| compound | symmetry | case | functional | remark | result | experimental value |
|---|---|---|---|---|---|---|
| C3Ge12Si | No. 160 | - | r²SCAN | - | volume 18.4 Å³ per atom | - |
| CdHfSi2O7 | No. 5 | - | QSGW | - | onset of strong absorption (10 per μm) 8.485 eV; reflectance at 589 nm 6.234 %; refractive index at 589 nm 1.665; extinction coefficient at 589 nm 0.000; refractive index at 193 nm 1.818; extinction coefficient at 193 nm 0.000 | - |
| RuRhNiAg | Cmm2 | - | PET-OMat-S (machine-learned potential) | without LO-TO splitting | top optical phonon 262 cm⁻¹ | - |
| CaGeO3 wollastonite | P-1 | +2.4% biaxial strain in the (001) plane | PET-OMAD-S (machine-learned potential) | - | volume 14.8 Å³ per atom | unstrained CaGeO3 (P-1): volume = 14.31 Å³/atom (diffraction) |
| MgAsP | Pna21 | - | GLLB-SC | - | mean electron mass 0.51 electron masses | - |
| wolframite-type MgWO4 | - | - | GGA-PBEsol | - | volume 11.0 Å³ per atom | volume = 10.98 Å³/atom (diffraction) |
| Ta3Ti3Ir2 | R32 | - | HSE | - | energy of formation -0.64 eV per atom | - |
| V2TiZr2N5 (vanadium titanium zirconium nitride) | No. 160 | uniaxial strain ∥ [0001]: +1.5%, transverse dimensions constant | r²SCAN | - | mean distance to the nearest neighbour 2.154 Å; shortest distance from V to its first shell of neighbours 2.123 Å; longest distance from V to its first shell of neighbours 2.139 Å | - |